Calculated properties

When monoclinic TiZrO₄ (space group P2₁/m) is calculated with DFT (LDA) (remark: doubtful: the cell's symmetry or starting geometry may have kept it from a lower structure), the average electron effective mass is 1.19 m_e.
When rhombohedral NbTaK₂O₆ (space group R3m) (-2.25% biaxial strain in the (0001) plane, other dimensions held) is calculated with DFT-PBE, the average electron effective mass is 0.41 m_e.
When AgBi2S3Br (space group P21/m) (+2.4% uniaxial strain along [100]) is calculated with DFT-PBEsol, the volume is 23.5 A^3/atom.
When tetragonal TiO₂ (space group P4₂/nmc) is calculated with GW (G0W0 from PBE), the calculated bandgap energy is 3.83 eV. Experiment gives TiO2 (tetragonal) a band gap of 3.05 eV.
When cubic Ru₂BaSrO₆ (space group Fm-3m) (at 2 GPa) is calculated with DFT-r2SCAN, the net magnetic moment μ is 0.45 μ_B/atom.
We ran DFT (LDA) on AlN (+1.6% biaxial strain in the (10-10) plane) and found that its c-axis length is 5.012 Å, its density ρ is 3.282 g/cc, its nearest-neighbor distance averaged over all atoms is 1.879 Å, its shortest Al–neighbor distance in the first coordination shell is 1.879 Å, its maximum distance from Al to its first-shell neighbors is 1.902 Å and its out-of-plane strain ε⊥ for the (10-10) orientation is -0.978 %. When unstrained AlN (hcp, P63mc) is measured, a = 3.11, c = 4.975 Å. When unstrained AlN (hexagonal, P63mc) is measured, the density is 3.26 g/cm³ (theoretical).
We ran HSE03 on hexagonal Cs₃HBr₂ (space group P-6m2) and found that its calculated bandgap energy is 3.43 eV.
When tetragonal AlCo₂Ti (space group P4/mmm) (-2.4% uniaxial strain along [001]) is calculated with DFT-PBE, the volume is 12.3 A^3/atom.
When YNbO4 (space group P-4m2) is calculated with DFT-PBE (remark: without LO-TO splitting), the maximum zone-center phonon frequency (no LO-TO splitting) is 625 cm⁻¹. When YNbO4 (M fergusonite (monoclinic), C2/c) is measured, the highest zone-centre phonon is 832 cm⁻¹ (Raman-active modes only, Raman spectroscopy).
When β-Si₃N₄ is calculated with DFT-PBE, the volume is 10.6 A^3/atom. Experimentally, it has a volume of 10.39 Å³/atom (200 K, diffraction).
We ran MS2 on a sheet of BiSb5Te9 and found that its ionization potential (IP) is 5.17 eV.
We ran DFT-PBEsol on rock salt LaN and found that its density ρ is 7.018 g/cc, its nearest-neighbor distance averaged over all atoms is 2.625 Å, its unit-cell edge length a is 5.250 Å and its La-site bond length averaged over the 6 nearest neighbours is 2.625 Å. Experimentally, it has a density of 6.73 g/cm³ (cubic, 298 K) and a = 5.28 Å (rock-salt).
We ran DFT (LDA) on tetragonal ZnCd₂Pt (space group P4/mmm) (-2% uniaxial strain along [001]) and found that its near-Fermi-level density of states (DOS, window half-width ≈ 0.2 eV) is 0.334 states/eV per atom, its ⟨vF⟩ is 9.728 10⁵ m/s and its axial stress under uniaxial loading (tensile positive) is -2.150 GPa.
We ran PBE0@PBE on orthorhombic GeZrO₄ (space group Cmmm) (+2% uniaxial strain along [010]) and found that its calculated bandgap energy is 3.98 eV.
We ran PET-OMat-S (machine-learned potential) on orthorhombic Ta₃Hf₄ (space group Imm2) (at 12 GPa) and found that its volume is 19.0 A^3/atom.
We ran PBE0@PBE on orthorhombic Ga₃InP₂As₂ (space group Pmm2) and found that its calculated bandgap energy is 2.11 eV.